DFT results

compound, space group, system, functional, result, experimental value
cubic BaFeO3, "Pm-3m, #221", -, DFT-PBEsol, lattice constant a 3.891 Å, "a = 3.97 Å (cubic perovskite, powder)"
CaRhGa3, "I4mm, #107", -, DFT-r2SCAN, lattice constant a 4.227 Å; lattice constant c 10.66 Å, -
NbIr2Co, "P4/mmm, #123", -, DFT-r2SCAN, lattice constant a 3.845 Å; lattice constant c 3.762 Å, -
YIrSn, Pnma, "Pd substituting for Ir, 1 in 8", DFT-r2SCAN, lattice constant a 7.045 Å; lattice constant b 4.552 Å; lattice constant c 7.977 Å; mean distance from the doped site to its 9 nearest neighbours 2.976 Å; change in volume per atom 0.546 %, -
Ga4Al2P3As3, "Pm, #6", -, DFT-r2SCAN, lattice constant a 6.813 Å; lattice constant b 3.935 Å; lattice constant c 9.642 Å, -
Zr3Ti3Sn2Pb, "P-62m, #189", -, DFT-r2SCAN, lattice constant a 7.533 Å; lattice constant c 3.864 Å; density 7.537 g/cm³; mean distance to the nearest neighbour 2.851 Å; mean distance from Ti to its 4 nearest neighbours 2.790 Å, -
UN2, Fm-3m, -, DFT-r2SCAN, lattice constant a 5.264 Å; density 12.12 g/cm³; mean distance to the nearest neighbour 2.279 Å; mean distance from U to its 8 nearest neighbours 2.279 Å, "a = 5.32 Å (cF12), density 11.73 g/cm³ (cubic, theoretical (full) density)"
Zr2PdAl2, "P4/mbm, #127", -, DFT-r2SCAN, lattice constant a 6.492 Å; lattice constant c 4.378 Å; density 6.171 g/cm³; mean distance to the nearest neighbour 2.626 Å; shortest distance between two atoms 2.505 Å, -